Simulation summary

According to GAM, tetragonal MgHF [P4/nmm] has a formation energy of -1.54 eV per atom.

Experiment gives WO3 (hexagonal, P6/mmm) a band gap of 2.74 eV (nanostructure, UV-vis diffuse reflectance). At the DD-PBE0 level, hexagonal WO3 [P6/mmm] (+1.12% shear strain between [1-100] and [0001]) shows a calculated band gap of 1.50 eV.